According to rVV10, MoReTe4 in P-6m2, hexagonal (at 1 GPa) has a magnetic moment per atom of 0.09 Bohr magnetons per atom. According to DFT-LDA, a free-standing 2D crystal of InSe has a valence band maximum below the vacuum level of 6.06 eV. At the TPSS level, Ca2OF2 in Cmmm, orthorhombic (remark: doubtful) shows a harmonic average of the effective mass of holes over crystal directions of 2.690 m₀. According to optB88-vdW, rock-salt HfN in Fm-3m, cubic (+1.2% biaxial strain in the (001) plane) (remark: without LO-TO splitting) has a highest phonon wavenumber at q = 0 (without LO–TO splitting) of 503 cm⁻¹. At the r²SCAN level, MgLa2WO6 in R-3, rhombohedral (+3.6% biaxial strain in the (11-20) plane, other dimensions held) shows a calculated lowest direct band-gap energy E_dir of 0.394 eV. According to PBE+U, NiZnCr3O8 in Cmc2_1, orthorhombic has a cell parameter a of 5.927 angstrom, a lattice parameter b of 10.10 angstrom and a unit-cell edge length c of 9.411 angstrom. At the RPBE level, a free-standing 2D crystal of HfVS4 (+1% biaxial strain in its plane) shows a density of states within about 0.2 eV of the Fermi energy of 0.509 states/eV per atom, a degree of spin polarisation around E_F of 96.97 %, a largest on-site spin moment of 1.271 μ_B, a strain energy of 1.907 meV/atom and an average in-plane stress σ_2D (+ tensile, − compressive) of 0.846 N/m. According to r²SCAN, zinc-blende SiGe in F-43m has a G_H of 63.18 GPa, a VRH Young's modulus of 152.3 GPa, a relative energy vs. the Pm polymorph of -9.13 meV/atom, a ν_VRH of 0.205 and a Vickers hardness H_V from an empirical formula of 9.540 GPa. At the GGA-PBEsol level, a free-standing 2D crystal of ordered W0.5Mo0.5S2 (-1.5% biaxial strain in its plane) shows an EA of 3.96 eV. According to GGA-PBE, Ni4N in Pm-3m (+1% biaxial strain in the (110) plane) has a density of states within about 0.2 eV of the Fermi energy of 1.595 states/eV per atom, a degree of spin polarisation around E_F of -62.18 %, a largest on-site spin moment of 0.716 μ_B, a strain energy of 1.460 meV/atom and an average in-plane normal stress (+ tensile, − compressive) of 2.335 GPa. According to GGA-PBEsol, tetragonal La2CoO4 in I4/mmm (no spin) has an energy difference ΔE relative to the calculation started from ferromagnetic (FM) order of 155.9 meV per Co atom. According to GGA-PBE, AlB2-type ZrB2 has an atomic volume of 10.3 A^3/atom. Measurements on it find a volume of 10.18 Å³/atom (diffraction). According to PBE+D3(BJ), Ga4TeSeS2 in P3m1, trigonal (+2% uniaxial strain along [1-100], other dimensions held) (remark: without LO-TO splitting) has a highest phonon wavenumber at q = 0 (without LO–TO splitting) of 325 cm⁻¹. According to DFT-LDA, W2Se in P4/nmm (on the lattice of Ta2Se) has a density of states within about 0.2 eV of the Fermi energy of 0.852 states/eV per atom. At the DFT-LDA level, RuNiAl2 in P4/mmm shows a N(E_F) of 0.339 states/eV per atom and a ⟨v_F⟩ of 5.500 10⁵ m/s. At the MACE-MPA-0 (machine-learned potential) level, Mg2Co3Cu3C2 in P-4m2, tetragonal shows an elastic tensor component C44 of 44.23 GPa, a ν_VRH of 0.334, an aggregate compressional wave velocity V_P of 6.068 km s⁻¹, a transverse sound velocity v_t of the polycrystalline aggregate of 3.029 km s⁻¹ and a Debye temperature (elastic) of 452.2 K. According to TPSS, TaWN2 in P-6m2 has a calculated electronic band gap of 0.00 eV. According to GGA-PBEsol, CeRu2Si2 in I4/mmm, tetragonal has a density of states within about 0.2 eV of the Fermi energy of 1.127 states/eV per atom, a degree of spin polarisation around E_F of 21.53 % and a largest on-site spin moment of 0.227 μ_B. At the GGA-PBEsol level, ordered Ga0.5Al0.5N in Pmn2_1, orthorhombic (at 6 GPa) shows a cell parameter a of 3.117 angstrom, a lattice parameter b of 5.395 angstrom, a unit-cell edge length c of 5.042 angstrom, a ρ of 4.885 g/cm^3, a mean nearest-neighbour distance of 1.884 angstrom and a minimum first-shell coordination distance d_min of N of 1.868 angstrom. At the GGA-PBEsol level, orthorhombic ZnGeN2 (+3% biaxial strain in the (001) plane) shows a m_e* of 0.16 m₀. According to GGA-PBEsol, ordered Sr0.5Ca0.5F2 in R-3m, rhombohedral (-1.5% biaxial strain in the (0001) plane) has a strain component in the direction normal to (0001) of 1.428 %. At the GGA-PBE level, Ta2NbWO8 in P2/m shows an E_f of -2.38 eV atom⁻¹. At the GGA-PBE level, Sr2FeO3F in P4/nmm, tetragonal (+0.5% biaxial strain in the (001) plane) shows an atomic volume of 14.4 A^3/atom. Experimentally, unstrained Sr2FeO3F (P4/nmm) has a volume of 14.05 Å³/atom (293 K, diffraction). According to GGA-PBE, stage-1 LiC6 (+3% biaxial strain in the (0001) plane) has an atomic volume of 9.2 A^3/atom. According to r²SCAN, Pb2ZrSnO6 in P4mm, tetragonal (on the lattice of Pb2ZrTiO6) has a harmonic average of the effective mass of holes over crystal directions of 0.609 m₀. According to PET-OMAD-S (machine-learned potential), Sn in Pm-3m has a B_0 of 50 GPa. Experimentally, Sn (I41/amd) has a bulk modulus of 58.2 GPa (cast). At the GGA-PBE level, a sheet of ScTeCl (+3% biaxial strain in its plane) (remark: doubtful) shows a valence band maximum below the vacuum level of 5.12 eV. At the GGA-PBEsol level, rhombohedral LaGaO3 in R-3c, rhombohedral (+0.75% biaxial strain in the (0001) plane) shows a m_e* of 0.49 m₀. At the GGA-PBE level, Sn2ZrNbO6 in R3m, rhombohedral (on the lattice of Sn2ZrTiO6) shows a density of states within about 0.2 eV of the Fermi energy of 0.458 states/eV per atom. According to PET-OMat-S (machine-learned potential), trigonal Se in P3_121, trigonal has a B_0 of 8 GPa. Experimentally, it has a bulk modulus of 9.1 GPa (hexagonal, 298 K). At the GGA-PBE level, TaSi3C2Ge2 in Pm, monoclinic (+1.6% uniaxial strain along [100]) shows a maximum distance from C to its first-shell neighbors of 1.891 angstrom. At the vdW-DF-cx level, delta′-NbN (at 10 GPa) shows a density of states within about 0.2 eV of the Fermi energy of 0.194 states/eV per atom and a ⟨v_F⟩ of 4.787 10⁵ m/s.